compound; space group; case; functional; remark; result; observed
Mg4In2N; I41/amd; neutral N vacancy, 28-atom cell; optB88-vdW; -; electronic DOS in a window of about ±0.4 eV centered on the Fermi energy 0.262 states/eV per atom; -
Au8Cu4Bi; C2/m; neutral vacancy on the gold sublattice (site 1 of 4), 26-atom cell, from the pure elements; r²SCAN+SOC; doubtful: it includes the strain energy of another functional's geometry; formation energy E_f 0.43 eV; -
Al8NP7; P-4m2; neutral interstitial oxygen atom, 64-atom cell; r²SCAN-L; -; "calculated largest eigenvalue gap in the neighborhood of the Fermi level 1.289 eV; calculated energy separation between the highest filled and lowest empty states 1.289 eV"; -
Y4PtAu3; Pmm2; substitutional copper impurity at the gold site (site 1 of 3), 1 in 12; DFT-PBEsol; -; substitution energy 1.23 eV; -
TiPtAu; -; thin (001)-oriented layer, about 8 Å thick (on the ordered crystal's own axes), with Cu for the outermost Au; BEEF-vdW; -; work function Φ 4.83 eV; -
CrMoAs2; Pmc21; (010) facet, 12.5 Å film; DFT-HSE06; -; electronic DOS in a window of about ±0.2 eV centered on the Fermi energy 0.391 states/eV per atom; -
KIO2F2; Pca21; (100) facet, 8.3 Å film; DFT-r2SCAN; -; EA 2.19 eV; -
ZrTiTe3; P-1; substitutional bromine impurity at the tellurium site (4-fold site), 1 in 18; r²SCAN+SOC; -; electronic DOS in a window of about ±0.4 eV centered on the Fermi energy 0.714 states/eV per atom; -
Ti4C3O; R-3m; neutral vacancy on the titanium sublattice (next to 3 C and 3 O), 32-atom cell; DFT-r2SCAN; -; "average displacement of first-nearest-neighbor atoms away from the defect site 0.103 Å; maximum host-atom displacement 0.154 Å"; -
AgCu6; Immm; -; DFT-PBEsol; -; volume 12.1 Å³/atom; -
BaCu2O2; I41/amd; substitutional hydrogen impurity at the oxygen site, 1 in 12; DFT-HSE06; doubtful: it includes the strain energy of another functional's geometry; substitution energy 4.68 eV; -
Y3Ni2Si2; Immm; (100) facet, 10.0 Å film; DFT-r2SCAN; -; electronic DOS in a window of about ±0.2 eV centered on the Fermi energy 0.797 states/eV per atom; -
La5CoAu2; Pbam; (010) surface, 18.6 Å film; r²SCAN+rVV10; -; electronic DOS in a window of about ±0.2 eV centered on the Fermi energy 0.957 states/eV per atom; -
SrBiAs; Cmcm; -; DFT-PBEsol; doubtful; electronic DOS in a window of about ±0.2 eV centered on the Fermi energy 0.372 states/eV per atom; -
NaFeO6I; P312; (11-20) facet, 5.0 Å film; PBEsol+U; -; EA 5.39 eV; -
Pd4Au3; Immm; (010) facet, 5.9 Å film; DFT-HSE06; doubtful: it includes the strain energy of another functional's geometry; surface energy per unit area 1.35 J/m^2; -
Y3CoAl3Sn2; P-62m; -; rMS-RPBEl; doubtful: it includes the strain energy of another functional's geometry; ΔEf -0.65 eV atom⁻¹; -
SnSe; I4/mmm; -; DFT-r2SCAN; -; volume 29.7 Å³/atom; SnSe (Fm-3m): volume = 27.27 Å³/atom (diffraction)
A15 V3Ir; Pm-3n; Li substituting for Ir, 1 in 8; BLYP; doubtful: it includes the strain energy of another functional's geometry; substitution energy 3.39 eV; -
Sr2Te3Se; P1; -; DFT-PBEsol; -; SrSe2–SrTe2 mixing energy (C2/c endmembers as reference) 15.71 meV atom⁻¹; -
LaIr2O6; P-31m; neutral vacancy on the iridium sublattice, 27-atom cell; HSE12s; doubtful; "net magnetic moment of the simulation cell (spin only) 6 Bohr magnetons; max. atomic spin moment ms 1.449 Bohr magnetons"; -
CsCl-type AgCd; -; (110) facet, 14.1 Å film; PET-MAD-S 1.6 (machine-learned potential); -; surface energy per unit area 0.79 J/m^2; -
Zr2Co2Al; P4/mbm; (100) facet, 10.3 Å film; r²SCAN+rVV10; -; electronic DOS in a window of about ±0.2 eV centered on the Fermi energy 0.782 states/eV per atom; -
RhMn3Te8; R-3m; -; DFT-HSE06; doubtful: it includes the strain energy of another functional's geometry; ΔEf -0.36 eV atom⁻¹; -